Calculated properties

When PbSnSe2 (P4/nmm) is calculated with r²SCAN+rVV10, the volume is 27.8 Å³/atom.

We ran PBEsol on MoPt2-type WPt2 (at 12 GPa) and found that its volume is 14.5 Å³/atom.

We ran vdW-DF-cx on LiRh2In (Fm-3m) and found that its volume is 14.9 Å³/atom.

When NaPbTeF (P4/nmm) (at 6 GPa) is calculated with PET-OMat-S+D3(BJ) (machine-learned potential), the volume is 21.4 Å³/atom.

When GaAsSiO (P4/nmm) is calculated with HSE06, the volume is 17.0 Å³/atom.

We ran PBEsol on CdSiN2 (I-42d) (at 8 GPa) and found that its volume is 11.3 Å³/atom.

In experiments on unstrained Zr2Si (I4/mcm), the volume is 19.29 Å³/atom (diffraction). When Zr2Si (I4/mcm) (+1.6% biaxial strain in the (001) plane) is calculated with PET-OMat-S (machine-learned potential), the volume is 19.9 Å³/atom.

When CdZn3Se4 (P-4m2) (-0.75% isotropic strain within the (110) plane) is calculated with HSE06, the volume is 24.4 Å³/atom.

When MnIr3Al2 (P-3m1) is calculated with HSE06, the volume is 13.6 Å³/atom.

We ran HSE12 on Ta5Rh (P4/mmm) (+1% isotropic strain within the (001) plane) and found that its volume is 17.4 Å³/atom.

When Ag2RbPS4 (I-42m) is calculated with r²SCAN+SOC, the volume is 23.3 Å³/atom.

When Pt3TeSSe4 (P3m1) (+2% isotropic strain within the (0001) plane) is calculated with r²SCAN+D3(BJ), the volume is 21.1 Å³/atom.

We ran LDA on LiZnPtSn (F-43m) and found that its volume is 15.1 Å³/atom.

We ran r²SCAN on LiAgCu (P3m1) and found that its volume is 14.5 Å³/atom.

We ran rVV10 on C4O6 (P21/c) and found that its volume is 11.1 Å³/atom.

When LaAuAl5 (P4/mmm) is calculated with r²SCAN+SOC, the volume is 20.0 Å³/atom.

When Ag2InGaSe2Te2 (C2) (+2% isotropic strain within the (001) plane) is calculated with HSE06, the volume is 30.3 Å³/atom.

We ran PET-MAD-S 1.6 (machine-learned potential) on magnesium germanium nitride (MgGeN2) (P3m1) (uniaxially strained by -1% along [0001]) and found that its volume is 11.9 Å³/atom.

We ran HSE06 on Y2ZrTaAs2 (Immm) and found that its volume is 21.2 Å³/atom.

We ran r²SCAN+D3(BJ) on Y2GeBr2 (R-3m) and found that its volume is 28.7 Å³/atom.

Experimentally, BeH2 (Ibam) has a volume of 8.09 Å³/atom (diffraction). We ran BEEF-vdW on beryllium hydride (BeH2) (I-42d) and found that its volume is 8.7 Å³/atom.

When CdSbP (I212121) is calculated with r²SCAN, the volume is 26.6 Å³/atom.

We ran SevenNet-l3i5 (machine-learned potential) on Lu2Zr2S7 (Fd-3m) and found that its volume is 23.2 Å³/atom.

We ran HSE06+D3 on BSeCl (Amm2) (uniaxially strained by +1% along [010]) and found that its volume is 26.5 Å³/atom.